Simulation summary

DFT (LDA) gives NpAl$_{3}$ [No. 221] (remark: not the ground state) a density of states within about 0.4 eV of the Fermi level of 1.711 states/eV per atom, a spin polarisation near the Fermi level of 64.76 % and a largest spin moment on one atom of 3.200 μB. In the lab, NpAl3 (Pm-3m) shows an ordered moment of 1.3 μB (polycrystal, for Np, neutron diffraction and 237Np Mössbauer spectroscopy).
DFT (LDA) gives W substituting for Ni in Ni [Fm-3m] (1 in 27) (remark: doubtful) a density of states within about 0.4 eV of the Fermi level of 1.556 states/eV per atom and a net spin moment of the cell of 10.95 μB.
DFT-r2SCAN predicts that Se$_{\mathrm{S}}$ (site 4 of 4) in Nb$_{6}$InS$_{8}$ [No. 143] (12.5% Se) has a density of states within about 0.4 eV of the Fermi level of 0.294 states/eV per atom.
DFT-r2SCAN gives Hf$_{\mathrm{Zr}}$ (next to 4 Sc and 8 Zr) in Sc$_{4}$Zr$_{5}$ [No. 139] (1 in 15) a density of states within about 0.4 eV of the Fermi level of 1.329 states/eV per atom.